Simulation summary

| Formula | Space group | System | Functional | Remark | Calculated band gap [eV] | experiment |
|---|---|---|---|---|---|---|
| Ir2GeSi2 | I4/mmm | +2.25% biaxial strain in the (001) plane, other dimensions held | GGA-PBEsol | - | 0.00 | - |
| SnSiO₄ | #4 | +1% biaxial strain in the (001) plane | HSE06@PBE | - | 4.96 | - |
| Ge₃Hf₃N₈ | #146 | - | HSE06@PBE | - | 2.20 | - |
| Hf3ZrSi4S4 | I4mm | +1.6% biaxial strain in the (100) plane, other dimensions held | GGA-PBE | - | 0.00 | - |
| Cd₄Zn₂SSe₅ | #156 | - | LAK | - | 1.52 | - |
| Sn₂SSe | #166 | on the lattice of Pb2SSe | PBE0 | doubtful: the step to a band edge, which was taken from another method's bands, may not hold here | 0.00 | - |
| cubic CsPbBr₃ | - | - | LAK | - | 2.22 | - |
| mackinawite (FeS) | P4/nmm | - | HSE | - | 0.00 | FeS (P-62c): band gap = 0.1 eV (p-type) |
| WMoTe₄ | #187 | - | GW (G0W0 from PBE) | - | 1.05 | - |
| K4HgP2 | R-3m | - | HSE06@PBE | - | 1.65 | - |
| Ca₂Hf₂SiCl₅ | #71 | - | GGA-PBEsol | - | 0.00 | - |
| SnSiGe₂ | #160 | +2.4% biaxial strain in the (0001) plane | LAK | - | 0.00 | - |
| VMo₄ | #69 | - | vdW-DF-cx | - | 0.00 | - |
| LaAlO₃ | #140 | - | GW (G0W0 from PBEsol) | - | 4.98 | LaAlO3 (perovskite): band gap = 5.6 eV (d-state bandgap) |
| zircon-type LuPO₄ | #141 | at 10 GPa | PBE+D3 | - | 6.38 | LuPO4 (I41/amd) at ambient pressure: optical gap = 8.6 eV (host exciton creation energy) |
| HfSe₂ | #205 | - | HSE03 | - | 0.42 | HfSe2 (phase not stated): band gap = 1.13 eV (single crystal, 298 K, indirect, E perpendicular to c, optical transmission) |